DFT results

Experiment gives AgNbO3 (phase not stated) a band gap of 2.86 eV. Calculations on AgNbO3 (silver niobate) (No. 161) with PBEsol yield a calculated band gap of 2.12 eV.

With TPSS, we obtain for MoGa (P213) a density of states within about 0.2 eV of the Fermi level of 0.713 states/eV per atom.

Calculations on ordered Sc0.5In0.5N (No. 166) with PBE yield a formation energy of -0.81 eV per atom.

Experiment gives Al2SiO5 (Pnma) a band gap of 9.1 eV (single crystal, XPS valence edge plus core-level electron energy loss onset). With HSE06, we obtain for sillimanite (Al2SiO5) a calculated band gap of 7.04 eV.

With rVV10, we obtain for GeY3SbS7 (No. 156) an electron effective mass of 0.39 electron masses.

As measured, Fe (phase not stated) has a Debye temperature of 470 K (mostly from low-temperature calorimetry). Calculations on fcc iron with PBE (remark: not the ground state) yield an elastic Debye temperature of 606.1 K.

With PET-OMat-S (machine-learned potential), we obtain for ordered AlAs0.875Sb0.125 (No. 6) (ε_biax = +2% in the (001) plane) an energy relative to the unstrained cell of 7.144 meV/atom and a mean in-plane stress, positive in tension of 2.288 GPa.

With PET-MAD-S 1.6 (machine-learned potential), we obtain for PbHgSe2 (No. 166) a lowest optical phonon at the zone centre (negative if imaginary) of 47.17 cm⁻¹.

Calculations on ordered Hf0.375Ti0.625Si (No. 6) with PBE yield a shortest distance from Ti to its first shell of neighbours of 2.547 Å and a longest distance from Ti to its first shell of neighbours of 2.817 Å.

Calculations on V4TaC5 (No. 139) with MACE-MPA-0 (machine-learned potential) yield a formation energy of -0.46 eV per atom.

With PBEsol, we obtain for KEuPd5Zn5 (Cmm2) a formation energy of -0.44 eV per atom.

Calculations on a two-dimensional (2D) nanosheet of GeS (germanium monosulfide) (biaxial strain ε∥ = +1%) with HSE06@PBE yield a calculated smallest direct gap of 2.686 eV.

Calculations on ZrTi2VC4 (No. 47) (ε_biax = -1.2% in the (001) plane) with vdW-DF-cx yield a volume of 10.3 Å³ per atom.

With PBE+SOC, we obtain for ordered Mo0.25W0.75 (No. 40) (remark: doubtful) a density of states within about 0.2 eV of the Fermi level of 0.419 states/eV per atom.

Calculations on Ga3Al3NAs5 (No. 25) with PET-OMAD-S (machine-learned potential) yield a volume of 20.5 Å³ per atom.

With WC, we obtain for Sc2RuFeO6 (No. 146) a magnetic moment of 0.38 μB per atom.

With PET-OMAD-S (machine-learned potential), we obtain for Zr2NTe (No. 25) a volume of 17.9 Å³ per atom.

With PBE, we obtain for MnO2 (P42nm) (-1% biaxial strain in the (001) plane) an electron effective mass of 1.29 electron masses.

With optB88-vdW, we obtain for SnZrS2Se2 (No. 156) a formation energy of -0.99 eV per atom.

Calculations on CrPC (No. 166) (at 3 GPa) with rev-vdW-DF2 yield a change in volume of -3.211 %.

With optB88-vdW, we obtain for CdI2-type magnesium iodide (No. 164) (ε_biax = -0.8% in the (0001) plane) a calculated band gap of 3.46 eV.

With PBEsol, we obtain for CuGa5Se8 (No. 111) (ε_[110] = -2.4%, uniaxial) a lattice constant a of 5.377 Å, a lattice constant c of 11.20 Å, a density of 5.357 g/cm³, a mean distance to the nearest neighbour of 2.410 Å, a shortest distance from Se to its first shell of neighbours of 2.390 Å and a longest distance from Se to its first shell of neighbours of 2.485 Å.

With PBEsol, we obtain for Na2TiO3 (No. 15) (ε_[001] = -0.5%, uniaxial) an energy relative to the unstrained cell of 0.148 meV/atom and a uniaxial stress, positive in tension of -0.858 GPa.

With r2SCAN+SOC, we obtain for Zn4ZrP2As2 (No. 123) a calculated band gap of 0.00 eV.